First-principles data

mBJ gives ordered Sn$_{0.5}$Ge$_2$Si$_{0.5}$N$_4$ (Pm) (+1.8% shear strain between [100] and [010]) (remark: doubtful) a hole effective mass (harmonic mean over directions) of 8.820 m_0.
HSE06 predicts that Ag$_2$HfS$_2$Se (C2/m) has a computed lowest direct bandgap of 2.038 eV.
LAK gives TiWAl$_6$ (C2/m) (-1% uniaxial strain along [100]) a DOS within ~0.2 eV of E$_F$ of 0.174 states/eV per atom.
HSE06 gives MgCd3SeTe3 (R3m) a computed band gap of 1.70 eV.
r2SCAN+D3(BJ) predicts that ordered Ti$_{0.5}$Hf$_{0.5}$SnS$_4$ (P2/m) has a formation energy per atom of -1.09 eV per atom.
LAK gives Sn$_2$BO$_3$Br (P321) an effective mass of electrons of 0.77 m_0.
Measurements on unstrained SiO2 (P42/mnm) find an optical gap of 8.75 eV (single crystal, 290 K, optical absorption threshold). RS-DDH gives SiO$_2$ (P6$_3$22) (-1.6% uniaxial strain along [0001]) a computed lowest direct bandgap of 9.987 eV.
TM gives Ir$_3$SiO$_8$ (Immm) a DOS within ~0.4 eV of E$_F$ of 0.402 states/eV per atom.
Measurements on unstrained TiH2 (fcc, Fm-3m) find a density of 3.738 g/cm³ (X-ray density). r2SCAN predicts that delta-TiH$_2$ (Fm$\bar{3}$m) (-1% uniaxial strain along [110]) has a volumetric mass density of 3.863 g/cm³, an average nearest-neighbor distance of 1.907 Å, a smallest first-neighbour distance of titanium of 1.907 Å, a longest Ti–neighbour distance in the first coordination sphere of 1.916 Å and an average transverse strain of 0.596 %.
r2SCAN predicts that TaVAl$_6$ (P4/mmm) has a cell volume per atom of 15.0 Å³ per atom.
r2SCAN predicts that Mg2ZrCu (P4/mmm) has a cell volume per atom of 18.7 Å³ per atom.
PBEsol predicts that Sn$_3$Te$_2$Se (R32) has a volumetric mass density of 6.556 g/cm³, an average nearest-neighbor distance of 3.072 Å, a unit-cell edge length a of 7.060 Å, a unit-cell parameter c of 12.15 Å and a ⟨d$_{NN}$⟩ (Sn site, 6-fold coordination) of 3.110 Å.
optPBE-vdW predicts that Mn$_3$FeV$_2$Al$_2$ (Fmmm) (remark: doubtful) has a magnetic moment of 0.36 μB per atom.
PBEsol predicts that Cu$_6$MgGe (P4/mmm) has an elastic stiffness constant C$_{33}$ of 147.8 GPa, an elastic stiffness constant C$_{44}$ of 76.21 GPa, a Poisson's ratio (Voigt–Reuss–Hill average) of 0.354, a v$_L$ (polycrystal) of 4.846 km s⁻¹, a polycrystalline shear wave velocity of 2.303 km s⁻¹ and a Debye temperature Θ$_D$ from the average sound velocity of 332.5 K.
MGGAC predicts that Zr$_3$Ir$_2$Cu (Cmmm) (-4.5% uniaxial strain along [001], other dimensions held) has a DOS within ~0.2 eV of E$_F$ of 0.623 states/eV per atom.
MACE-MPA-0 (machine-learned potential) predicts that LaPt$_2$P (Cmmm) has a formation energy per atom of -1.10 eV per atom.
PBEsol gives HfGeO4 (Cmmm) a computed band gap of 1.58 eV.
PET-OMat-S (machine-learned potential) predicts that Y2Pt6Al (C2/m) (+0.75% biaxial strain in the (001) plane) has an E(ε) − E(0) of 1.601 meV atom⁻¹ and a mean in-plane normal stress in the tension-positive convention of 1.848 GPa.
HSE06 gives CaTiIrAl (F-43m) a computed band gap of 1.32 eV.
HSE12s predicts that Ag4Fe2Sn2Se7S (Pm) (at 4 GPa) has a computed lowest direct bandgap of 1.346 eV and a largest local magnetic moment (spin contribution) of 3.579 μB.
WC predicts that Pb$_2$FeTaO$_6$ (P4/mmm) (remark: not the ground state) has a formation energy per atom of -1.80 eV per atom.
As measured, GeO2 (rutile, P42/mnm) has a band gap of 4.68 eV (10 K, optical absorption). HSE06 predicts that GeO2 (P21/c) has a computed lowest direct bandgap of 5.423 eV.
PET-MAD-S 1.6 (machine-learned potential) gives NaHgTe (C2/m) (remark: doubtful: it relaxed to a cell whose proportions differ from the given one's by over 8%) a Hill-averaged shear modulus G$_H$ of 4.64 GPa, a Hill-averaged Young's modulus of 12.22 GPa, a Poisson's ratio (Voigt–Reuss–Hill average) of 0.316, a v$_L$ (polycrystal) of 1.732 km s⁻¹, a polycrystalline shear wave velocity of 0.898 km s⁻¹ and a Debye temperature Θ$_D$ from the average sound velocity of 92.58 K.
HSE06 predicts that Cd$_3$HgZn$_3$S$_7$ (R3m) has a unit-cell edge length a of 4.014 Å, a unit-cell parameter c of 69.61 Å, a volumetric mass density of 4.914 g/cm³ and an average nearest-neighbor distance of 2.429 Å.
Experiment gives Te0.4Se0.6 (alloy, P3121) a band gap of 1.25 eV (film, transmittance and reflectance). r2SCAN+D3(BJ) gives Se$_3$Te$_2$ (Cc) a computed band gap of 0.91 eV.
PBEsol predicts that Ru$_6$BSi$_2$ (P$\bar{6}$2m) has a cell volume per atom of 12.2 Å³ per atom.
PBEsol gives CsMg$_2$Zn$_2$As$_3$ (Pmmm) a hole effective mass (harmonic mean over directions) of 0.251 m_0.
r2SCAN gives Ni3C (R-3c) a DOS within ~0.2 eV of E$_F$ of 0.621 states/eV per atom.
MACE-MPA-0 (machine-learned potential) predicts that Zn2GaAl (Pmma) has a lowest zone-center optical phonon frequency (negative if imaginary) of 47.63 cm-1.
r2SCAN gives Y$_2$Si$_2$O$_7$ (Fd$\bar{3}$m) (+1% uniaxial strain along [110]) (remark: doubtful) a hole effective mass (harmonic mean over directions) of 1.505 m_0.
HSE06+D3 predicts that 4H-SnS2 (P63mc) (-2% uniaxial strain along [11-20]) has a cell volume per atom of 23.2 Å³ per atom.
r2SCAN predicts that B2 IrAl (-0.75% biaxial strain in the (111) plane) has a DOS within ~0.2 eV of E$_F$ of 0.246 states/eV per atom, an E(ε) − E(0) of 2.388 meV atom⁻¹ and a mean in-plane normal stress in the tension-positive convention of -3.803 GPa.